Calculations on a (001) slab of titanium dioxide-II (9.8-Å-thick slab) with MACE-MPA-0 (machine-learned potential) yield a surface energy per unit area of 0.77 J m⁻². When TiO2 (rutile, P42/mnm) is measured, the mean surface energy is 2.2 J/m² (anhydrous surface).

Calculations on a (100) slab of anti-Ruddlesden-Popper Sr4Sb2O [I4/mmm] (9.9-Å-thick slab) with HSE06@PBE yield a calculated band gap of 0.89 eV.

With HSE06 hybrid DFT, we obtain for a (001) slab of galena (lead sulfide) [Fm-3m] (8.9-Å-thick slab) a valence band maximum below the vacuum level of 4.69 eV. As measured, PbS (Fm-3m) has an ionisation energy of 5 eV (photoemission threshold).

Calculations on a (010) slab of In3P2Sb [Imm2] (13.1-Å-thick slab) with DFT (PBE) yield an electron affinity χ of 4.21 eV.

Calculations on a (001) slab of zirconium titanate [P2/c] (7.6-Å-thick slab) with DFT (PBEsol) yield a valence band maximum below the vacuum level of 6.18 eV.

With HSE06 hybrid DFT, we obtain for a (110) slab of rock-salt lead selenide (11.0-Å-thick slab) a valence band maximum below the vacuum level of 4.80 eV.

With DFT (PBE), we obtain for a (001) slab of potassium sodium telluride KNaTe [Pnma] (4.7-Å-thick slab) an electron affinity χ of 1.33 eV.

With Stillinger-Weber (force field), we obtain for Cd5SSe4 [Imm2] a lowest zone-center optical phonon frequency (negative if imaginary) of 63.74 cm⁻¹.

Calculations on WTeS [C2/m] with PET-MAD-S 1.6+D3(BJ) (machine-learned potential) yield a cell volume per atom of 21.9 Å^3/atom.

Calculations on a 2D sheet of lead bromide [P-3m1] (1-layer) with DFT (PBE) yield a valence band maximum below the vacuum level of 7.01 eV.

With DFT (PBEsol), we obtain for Ga4P2NAs [Ima2] a cell volume per atom of 18.2 Å^3/atom.

Calculations on a (11-20) slab of δ-tungsten mononitride (10.0-Å-thick slab) with DFT-LDA yield a DOS within ~0.2 eV of E_F of 0.481 states/eV per atom.

Calculations on a (110) slab of B2 CoFe [Pm-3m] (4.0-Å-thick slab) with DFT-LDA yield a magnetic moment per atom of 2.27 μ_B/atom.

Calculations on a 2D sheet of gallium(II) sulfide [R-3m] (layer count 3) with PBE+D4 yield a valence band maximum below the vacuum level of 5.77 eV. When GaS (P63/mmc) is measured, the ionisation energy is 6.5 eV (ultraviolet photoemission in ultrahigh vacuum).

Calculations on neutral antisite Na on the As sublattice in sodium manganese arsenide NaMnAs [P4/nmm] (24-atom host supercell, chemical potentials taken from the elemental phases) with MACE-MPA-0 (machine-learned potential) yield an E_f of 3.48 eV.

With DFT (PBEsol), we obtain for the (11-20) surface of MoP [P-6m2] (8.0 Å film) a surface energy per unit area of 2.77 J m⁻².

With PBE0@PBE, we obtain for a (101) slab of sodium indium telluride NaInTe2 [I4/mcm] (10.8-Å-thick slab) an electron affinity χ of 3.51 eV.

With r2SCAN meta-GGA, we obtain for a (100) slab of K-Mg-Bi compound KMgBi [P4/nmm] (12.2-Å-thick slab) a valence band maximum below the vacuum level of 3.66 eV.

With DFT (PBEsol), we obtain for a neutral Zn-on-Al antisite in ZnInAlO4 [Imma] (28-atom cell) (remark: doubtful: the moment doesn't fit the electron count, so bands are partly filled on this k-mesh) a calculated largest spacing between adjacent energy levels near the Fermi level of 1.793 eV and a calculated E_LUMO − E_HOMO of 0.000 eV.

With DFT-LDA, we obtain for a (11-20) slab of SiSn [P3m1] (slab thickness 6.4 Å, H-passivated) a valence band maximum below the vacuum level of 4.81 eV.

Calculations on spinel cadmium chromium selenide [Fd-3m] with DFT (PBEsol) yield a calculated E_LUMO − E_HOMO of 0.157 eV and a calculated largest spacing between adjacent energy levels near the Fermi level of 0.467 eV. Experiment gives CdCr2Se4 (Fd-3m) a band gap of 1.3 eV (spinel, 298 K, approximate).

Calculations on the (110) surface of fluorite-type LaH2 [Fm-3m] (5.9 Å film) with DFT-LDA yield a work function φ of 2.18 eV.

With r2SCAN meta-GGA, we obtain for the (10-10) surface of wurtzite AlN [P63mc] (16.2 Å film) a calculated minimum vertical band gap of 3.394 eV. Measurements on bulk AlN (wurtzite, P63mc) find a band gap of 6.2 eV (300 K, direct).

With DFT (PBE), we obtain for Ga5PSb4 [R3m] a unit-cell parameter a of 4.303 Å and a c of 52.66 Å.

Calculations on a (0001) slab of Mo-Sn compound MoSn2 [P6222] (7.4-Å-thick slab) with MACE-MPA-0 (machine-learned potential) yield a surface energy per unit area of 0.83 J m⁻².

With PBE+D3(BJ), we obtain for the indium gallium selenide InGaSe2 [P-3m1] (remark: without LO-TO splitting) a highest Γ-point phonon frequency of 264 cm⁻¹.

Calculations on a sheet of InGaS2 [P63mc] (1 layer) with optB88-vdW yield a calculated minimum vertical band gap of 2.120 eV.

Calculations on a neutral Te-on-Hg antisite in HgZnTe2 [P3m1] (36-atom cell) with PBE0 (remark: doubtful: the step to a band edge, which was taken from another method's bands, may not hold here) yield a calculated largest spacing between adjacent energy levels near the Fermi level of 1.659 eV and a calculated E_LUMO − E_HOMO of 1.659 eV.

With DFT (PBEsol), we obtain for a neutral Sb vacancy (next to 1 Ga and 3 In) in InGaAsSb [Pm] (32-atom cell, from the pure elements) (remark: doubtful: it includes the strain energy of another functional's geometry) an E_f of 1.85 eV.

With HSE06@PBE, we obtain for a (11-20) slab of magnesium cadmium selenide MgCdSe2 [P3m1] (6.4-Å-thick slab) a calculated minimum vertical band gap of 3.029 eV.

With DFT (PBEsol), we obtain for Bi substituting for Mg in MgZnSi2O6 [R3] (1 out of 4) a substitutional energy of 8.12 eV.

With r2SCAN meta-GGA, we obtain for the tungsten molybdenum selenide WMoSe4 [Pmma] a hole effective mass (harmonic mean over directions) of 0.841 m₀.